First-principles data

caesium hexafluorozirconate in P3̄m1, at the lattice parameters of Cs₂TiF₆ / HSE06+BSE / binding energy of the lowest direct exciton 3.271 eV / energy of the lowest bright exciton 6.173 eV / refractive index at 589 nm with excitons 1.647
Ag₂AlF₅ in Immm / HSE06+BSE / binding energy of the lowest direct exciton 1.544 eV / energy of the lowest bright exciton 2.833 eV
Ba₃HfO₉Ti₂ in P3̄m1 / HSE06+BSE / binding energy of the lowest direct exciton 0.572 eV / energy of the lowest bright exciton 3.314 eV / refractive index at 589 nm with excitons 2.389
Mg₃O₅Zn₂ in R3̄m, external pressure of 6 GPa / G0W0+BSE / binding energy of the lowest direct exciton 0.447 eV / refractive index at 589 nm with excitons 1.881
theta-Al2O3 in C2/m / HSE06+BSE / binding energy of the lowest direct exciton 0.664 eV / energy of the lowest bright exciton 6.224 eV / refractive index at 589 nm with excitons 1.732 [expt.: Al2O3 (R-3c): exciton binding = 0.13 eV (from a model of the critical points, by vacuum ultraviolet spectroscopy); Al2O3 (phase not stated): refractive index = 1.77 (at 589 nm)]
Sr3Sc2O6 in I4/mmm / G0W0+BSE / binding energy of the lowest direct exciton 0.722 eV / refractive index at 589 nm with excitons 1.976
MgCN2 in R-3m, +2% biaxial strain in the (0001) plane / G0W0+BSE / binding energy of the lowest direct exciton 1.260 eV / refractive index at 589 nm with excitons 1.850
BaNbO₆ScSr in Cm / G0W0+BSE / binding energy of the lowest direct exciton 0.560 eV / refractive index at 589 nm with excitons 2.227
C₃ClN in P2₁/m / HSE06+BSE / binding energy of the lowest direct exciton 2.908 eV / energy of the lowest bright exciton 4.363 eV
K2LiInCl6 in P-3m1 / HSE06+BSE / binding energy of the lowest direct exciton 1.179 eV / refractive index at 589 nm with excitons 1.823
CaF₆Ge in Fm3̄m / HSE06+BSE / binding energy of the lowest direct exciton 3.168 eV / energy of the lowest bright exciton 6.581 eV / refractive index at 589 nm with excitons 1.435
tetragonal LaVO4 in I41/amd / HSE06+BSE (remark: doubtful) / binding energy of the lowest direct exciton 1.085 eV / energy of the lowest bright exciton 3.881 eV / refractive index at 589 nm with excitons 2.094
SrMgS2O8 in P-3m1, on the lattice of CaMgS2O8 / HSE06+BSE / binding energy of the lowest direct exciton 1.098 eV / refractive index at 589 nm with excitons 1.660
potassium antimony hexafluoride in R3̄ / HSE06+BSE / binding energy of the lowest direct exciton 3.303 eV / energy of the lowest bright exciton 5.038 eV / refractive index at 589 nm with excitons 1.495
cubic double perovskite barium magnesium tungstate / HSE06+BSE / binding energy of the lowest direct exciton 0.984 eV / refractive index at 589 nm with excitons 2.223
Lu2CN2O2 in P-3m1 / HSE06+BSE (remark: doubtful) / binding energy of the lowest direct exciton 0.584 eV / refractive index at 589 nm with excitons 2.084
O₈SiTiZr₂ in Imm2 / HSE06+BSE / binding energy of the lowest direct exciton 0.573 eV / refractive index at 589 nm with excitons 2.271
F₄MgNaTl in I4mm / HSE06+BSE / binding energy of the lowest direct exciton 0.966 eV / energy of the lowest bright exciton 3.828 eV / refractive index at 589 nm with excitons 1.833
AlGa₂O₇Sb in Cm / HSE06+BSE / binding energy of the lowest direct exciton 0.669 eV / energy of the lowest bright exciton 3.107 eV / refractive index at 589 nm with excitons 2.002
CaI₄Sr in Cmmm / G0W0+BSE / binding energy of the lowest direct exciton 0.632 eV / refractive index at 589 nm with excitons 1.901
CsSeTeY in R3m / HSE06+BSE / binding energy of the lowest direct exciton 0.319 eV
lutetium orthotantalate in P2/c, ε_[010] = +0.8%, uniaxial / HSE06+BSE (remark: doubtful) / binding energy of the lowest direct exciton 1.089 eV / energy of the lowest bright exciton 5.192 eV / refractive index at 589 nm with excitons 2.179
ScAlN2 in P3m1, at 5 GPa / G0W0+BSE / binding energy of the lowest direct exciton 0.393 eV / energy of the lowest bright exciton 4.514 eV / refractive index at 589 nm with excitons 2.351
GeO₆SrTe in P312 / G0W0+BSE / binding energy of the lowest direct exciton 1.263 eV / energy of the lowest bright exciton 5.471 eV / refractive index at 589 nm with excitons 1.805